First-principles data

Formula  Symmetry  System  experiment  Method  Volume [Å3/atom]
Bi$_{4}$O$_{3}$S$_{3}$  C2  -  -  r²SCAN+D3(BJ)-ATM  21.7
cubic perovskite KTO  -  at 4 GPa  KTaO3 (Pm-3m) at ambient pressure: volume = 12.69 Å³/atom (298 K, diffraction)  DFT-PBE  12.8
GeSb$_{2}$S$_{4}$  R3m  at 1.5 GPa  -  rVV10  23.4
alpha-cristobalite SiO2  P41212  +1% uniaxial strain along [001]  unstrained SiO2 (P41212): volume = 14.35 Å³/atom (diffraction)  SevenNet-l3i5 (machine-learned potential)  15.6
ordered Mg$_{0.25}$Cd$_{0.75}$O  P3m1  -1% uniaxial strain along [0001]  -  PET-OMAD-S (machine-learned potential)  15.1
Fe6SnAs  P-6m2  -3% biaxial strain in the (0001) plane  -  DFT-PBE  12.8
Ca$_{3}$CS  Pm$\bar{3}$m  -  -  DFT-PBEsol  22.8
KTe2O6  Fd-3m  -  KTe2O6 (C2/m): volume = 14.34 Å³/atom (diffraction)  DFT-PBE  16.1
tetragonal silver mercury iodide  -  -  volume = 36.01 Å³/atom (diffraction)  DFT-PBE  40.3
GeC  P63/mmc  at 1 GPa  -  MACE-MPA-0+D3(BJ) (machine-learned potential)  14.9
2H-gallium(III) arsenide  -  -  GaAs (F-43m): volume = 22.59 Å³/atom (diffraction)  DFT-r2SCAN  22.7
SnSi$_{2}$  Imma  -  -  DFT-PBE  24.8
VSnS4  Cmmm  at 1.5 GPa  -  SevenNet-0 (machine-learned potential)  20.7
Ca$_{3}$In  Fm$\bar{3}$m  -0.75% biaxial strain in the (111) plane  -  DFT-PBE  32.4
MgCd2O3  P3m1  at 16 GPa  -  SevenNet-l3i5 (machine-learned potential)  13.6
Ti$_{2}$V$_{2}$CN  C2/m  -  -  GFN1-xTB (tight binding)  11.1
Co2NiCu3  P-3m1  -  -  EAM (force field)  11.4
B2 W$_{0.5}$Mo$_{0.5}$  -  +0.75% biaxial strain in the (001) plane  -  DFT-PBE  16.1
Sc$_{2}$RuN$_{2}$O$_{2}$  P$\bar{6}$m2  -  -  MACE-MPA-0 (machine-learned potential)  11.9
PbZnSe$_{2}$  R$\bar{3}$m  -  -  DFT-PBE  24.3
Cu$_{3}$BiP$_{2}$Cl$_{2}$  Fmm2  -  -  PET-OMAD-S (machine-learned potential)  19.6
CdGeO$_{2}$Br$_{2}$  Pmm2  at 3 GPa  -  DFT (LDA)  17.3
NiGe2  Cmce  +2% biaxial strain in the (001) plane  -  SevenNet-0 (machine-learned potential)  15.5
Ta5TiC6  Cmmm  -  -  DFT-PBEsol  10.8